## MnNi3 [P4/mmm], -0.8% uniaxial strain along [001]
PET-OMat-S (machine-learned potential) results
atomic volume: 11 Å³/atom
measured: unstrained MnNi3 (Pm-3m): volume 11.60 Å³/atom (diffraction)

## HgS [P6_3mc], initial space group P63mc, form 2
MACE-MPA-0 (machine-learned potential) results
atomic volume: 27 Å³/atom
measured: HgS (F-43m): volume 25.05 Å³/atom (diffraction)

## SrCaTiZrO6 [F-43m]
rigid-ion Morse (force field) results
atomic volume: 13 Å³/atom

## Ga2TeSe [R3m], at 3 GPa
MACE-MPA-0+D3(BJ) (machine-learned potential) results
atomic volume: 25 Å³/atom

## AuCdSn2 [P-3m1], +1.5% (10-10) biaxial strain
PET-OMat-S (machine-learned potential) results
atomic volume: 27 Å³/atom

## 2H-GaAs
GFN1-xTB (tight binding) results
atomic volume: 24 Å³/atom
measured: GaAs (F-43m): volume 22.59 Å³/atom (diffraction)

## CuAu-ordered InGaSb2
PBEsol results
atomic volume: 32 Å³/atom

## Pt2RuNiSi4 [Pm], at 12 GPa
MACE-MPA-0 (machine-learned potential) results
atomic volume: 13 Å³/atom

## MgI2 [R-3m], -2.4% (0001) biaxial strain
PBE+D3(BJ) results
atomic volume: 32 Å³/atom
measured: unstrained MgI2 (P-3m1): volume 34.18 Å³/atom (150 K, diffraction)

## La2SSe2 [P-6m2], -2.4% (10-10) biaxial strain
PET-MAD-S 1.6+D3(BJ) (machine-learned potential) results
atomic volume: 33 Å³/atom

## Cd2TeSe [P-4m2], -1.2% (110) biaxial strain
Stillinger-Weber (force field) results
atomic volume: 30 Å³/atom

## MgZnO2 [P3m1], -2.25% uniaxial strain along [11-20]
rigid-ion Morse (force field) results
atomic volume: 12 Å³/atom

## Hg5S3Se2 [R3m], +2% (0001) biaxial strain
MACE-MPA-0+D3(BJ) (machine-learned potential) results
atomic volume: 28 Å³/atom

## Ta5NbV2C8 [P2/m], +1% uniaxial strain along [100]
PBE results
atomic volume: 11 Å³/atom

## BaAu4S6 [R-3m]
LDA results
atomic volume: 31 Å³/atom

## TaNb5C6 [P-6], +1% biaxial strain in the (0001) plane
r2SCAN results
atomic volume: 12 Å³/atom

## Co4InGe [P-6m2]
PBE results
atomic volume: 13 Å³/atom

## Co [Fd-3m]
r2SCAN results
atomic volume: 11 Å³/atom
measured: Co (Fm-3m): volume 11.17 Å³/atom (diffraction)

## Pb2GeS3 [P-3m1]
SevenNet-l3i5 (machine-learned potential) results
atomic volume: 25 Å³/atom

## In2GeSiO7 [Cm], -1.2% biaxial strain in the (010) plane
SevenNet-l3i5 (machine-learned potential) results
atomic volume: 13 Å³/atom

## wurtzite InP [P6_3mc]
GFN1-xTB (tight binding) results
atomic volume: 27 Å³/atom
measured: InP (F-43m): volume 25.41 Å³/atom (diffraction)

## Ga4Al2P3As3 [Cm], +3% axial strain in the [010] direction
PBE results
atomic volume: 23 Å³/atom

## GaAl4P3As2 [Imm2], +3% biaxial strain in the (001) plane
GFN1-xTB (tight binding) results
atomic volume: 22 Å³/atom

## ε-FeSi [P2_13], +1% (111) biaxial strain
PBE results
atomic volume: 11 Å³/atom